When Al$_{5}$As$_{3}$Se$_{3}$ (space group Pmm2) is calculated with HSE06 hybrid DFT, the calculated VBM–CBM gap is 2.03 eV.
When the magnesium gold tin sulfide MgAu$_{2}$SnS$_{4}$ (space group P2) is calculated with r2SCAN meta-GGA, the formation enthalpy is -0.54 eV atom⁻¹.
We ran r²SCAN+U+rVV10 on Y$_{2}$CuGe$_{4}$O$_{12}$ (space group P-1) and found that its V/N is 13.0 Å³ per atom.
When P$_{4}$S$_{9}$ (space group P2$_{1}$/c) is calculated with r²SCAN+rVV10, the magnetic moment is 0.00 μB per atom.
When TaSe2 (space group P-6m2) is calculated with vdW-DF3-opt2, the V/N is 21.7 Å³ per atom. Experimentally, TaSe2 (P63/mmc) has a volume of 21.58 Å³/atom (diffraction).
When Be$_{2}$GeSiN$_{4}$ (space group I-4) is calculated with r2SCAN meta-GGA, the magnetic moment is 0.00 μB per atom.
We ran HSE06 hybrid DFT on X2-Y2SiO5 (space group C2/c) and found that its calculated VBM–CBM gap is 6.51 eV. Measurements on it find an optical gap of 6.69 eV (8 K).
We ran r2SCAN meta-GGA on Rh2Al5 (space group P63/mmc) and found that its shear modulus μ is 85.5 GPa and its E is 214 GPa.